* AgGaTe<sub>2</sub> (silver gallium telluride) [P-4m2]: PET-OMAD-S (machine-learned potential) V/N 30 Å³ per atom; vs observed: AgGaTe2 (I-42d): volume 29.51 Å³/atom (diffraction)